{"compound": "cubic AlB3As4", "space_group": "P-43m", "method": "PET-OMAD-S (machine-learned potential)", "V/N [Å³/atom]": 15.9}
{"compound": "cubic Ni3CdP", "space_group": "Pm-3m", "method": "DFT-PBEsol", "formation energy [eV/atom]": -0.09}
{"compound": "hexagonal CsO", "space_group": "P63/mmc", "method": "DFT-PBEsol", "crystal density [g/cm^3]": 5.101, "average nearest-neighbor distance [Å]": 2.276, "a [Å]": 4.765, "unit-cell parameter c [Å]": 9.859, "average nearest-neighbor distance at the 6-coordinate Cs site [Å]": 3.047, "measured": "CsO (Immm): density 4.74 g/cm³ (powder, X-ray density)"}
{"compound": "2H-SiC", "space_group": "P63mc", "system": "+1.2% uniaxial strain along [0001]", "method": "PBE0@PBE", "computed Eg^dir [eV]": 5.816, "measured": "unstrained SiC (3C, F-43m): smallest direct gap 6.0 eV (298 K)"}
{"compound": "β-cristobalite SiO2", "space_group": "I-42d", "system": "-1% biaxial strain in the (001) plane", "method": "DFT-PBEsol", "computed energy gap [eV]": 5.82, "measured": "unstrained SiO2 (phase not stated): band gap 9.0 eV (300 K)"}
{"compound": "rhombohedral ZnSiN2", "space_group": "R-3m", "method": "PET-OMAD-S (machine-learned potential)", "lowest q = 0 optical phonon frequency ν_opt (minus sign if imaginary) [cm^-1]": 93.69}
{"compound": "fcc Pt", "method": "GFN1-xTB (tight binding)", "single-crystal elastic constant C11 [GPa]": 198.3, "single-crystal elastic constant C12 [GPa]": 191.1, "single-crystal elastic constant C44 [GPa]": -24.12, "measured": "C11 347 GPa (cubic, single crystal, 298 K), C12 251 GPa (cubic, single crystal, 298 K), C44 76.5 GPa (single crystal, 300 K)"}
{"compound": "NiAs-type NiS", "method": "DFT-PBE", "computed energy gap [eV]": 0.00, "measured": "band gap 0.15 eV (hexagonal NiAs-type, low-temperature phase, single crystal, optical reflectivity)"}
{"compound": "rhombohedral LiTaF6", "space_group": "R-3", "method": "DFT-PBEsol", "single-crystal elastic constant C33 [GPa]": 41.76, "single-crystal elastic constant C44 [GPa]": 3.04, "isotropic Poisson ratio (VRH)": -0.055}
{"compound": "cubic W", "space_group": "Im-3m", "method": "DFT-PBEsol", "V/N [Å³/atom]": 15.7, "measured": "volume 15.85 Å³/atom (diffraction)"}
{"compound": "ScAlNAs", "space_group": "P3m1", "system": "on the lattice of GaAlNAs", "method": "DFT-r2SCAN", "computed energy gap [eV]": 0.52}
{"compound": "zinc-blende CdSe", "space_group": "F-43m", "system": "+2.4% biaxial strain in the (111) plane", "method": "DFT-PBEsol", "electron band mass [mₑ]": 0.05, "measured": "CdSe (F-43m): electron mass 0.119 m_e (film, doped, 10.5 nm, 4.2 K, cyclotron resonance)"}